* CoAg<sub>2</sub>Cu (space group P2/m), -0.8% (010) biaxial strain: MACE-MPA-0 (machine-learned potential) strain-induced change in total energy 1.197 meV per atom, mean biaxial stress (tension positive) -1.612 GPa
* InAlO<sub>3</sub> (space group I4/mcm): PBE mass density 6.139 g cm⁻³, mean NN distance 1.957 Å, unit cell dimension a 5.332 Å, c 7.222 Å, average distance from the In site to its 4 nearest neighbors 2.235 Å
* VNbMo<sub>2</sub> (space group P2/m): PBEsol lowest zone-center optical phonon frequency (negative if imaginary) 188.4 cm-1
* CsCl-type RuTi: PBE ΔE<sub>f</sub> -0.75 eV per atom [experimental value: formation enthalpy -154 kJ/mol (by calorimetry)]